Q: What does rev-vdW-DF2 give for Sr2PI (space group R-3m) (on the lattice of Sr2AsI)?
A: The computed smallest direct gap is 1.801 eV.

Task: estimate the HSE06 result for Cd3Zn2STe4 (space group Cm) (at 2 GPa).
Answer: computed smallest direct gap 1.712 eV and hole mass (harmonic mean over directions) 0.264 m_e

Q: What does mBJ give for monoclinic hafnium dioxide (space group P2_1/c)?
A: The computed smallest direct gap is 5.779 eV.
In the lab, it shows a smallest direct gap of 5.61 eV (monoclinic, powder, 300 K, diffuse reflectance).

Task: estimate the TASK result for diyttrium triselenide (Y2Se3) (space group R-3).
Answer: computed smallest direct gap 3.433 eV

Task: estimate the LDA result for Ag3Cd2AsO6 (space group C2/m) (remark: doubtful: the gap is so narrow that the bands may be crossed or inverted).
Answer: computed smallest direct gap 0.070 eV

Task: estimate the HSE06+D3(BJ) result for Te2O3F2 (space group P-1).
Answer: computed smallest direct gap 4.793 eV and median energy of the optical transitions 8.377 eV

Task: estimate the B1WC result for NaInGeS4 (space group I-4).
Answer: computed smallest direct gap 3.636 eV

Q: What does GW (G0W0 from r2SCAN) give for Ba3ZnTaNbO9 (space group P3m1)?
A: The computed smallest direct gap is 5.024 eV.

Q: What does SCAN+rVV10 give for Ca4AsSe2Cl (space group I4/mmm)?
A: The computed smallest direct gap is 1.769 eV.

Task: estimate the r²SCAN result for RbAuH2S2 (space group Pm).
Answer: computed smallest direct gap 1.553 eV

Task: estimate the HSE06 result for alpha-tin(II) selenide (-1.5% uniaxial strain along [001]).
Answer: computed smallest direct gap 1.377 eV
When unstrained SnSe (orthorhombic (GeS-type, Pnma)) is measured, the smallest direct gap is 1.07 eV (single crystal, 20 K, photoreflectance).

Task: estimate the LDA result for Ga4Se3S (space group P6_3mc).
Answer: computed smallest direct gap 0.898 eV

Task: estimate the r2SCAN+D3(BJ) result for C9H5N (space group P-1) (at 1 GPa).
Answer: computed smallest direct gap 3.095 eV

Q: What does HSE06 give for Hg2BeSeTe2 (space group P3m1)?
A: The computed smallest direct gap is 0.464 eV.

Q: What does HSE06 give for LaAg5Te4 (space group C2/m)?
A: The computed smallest direct gap is 0.755 eV.

Q: What does PBEsol+D3 give for C6H28N6S6Sn2 (space group P-1)?
A: The computed smallest direct gap is 2.777 eV.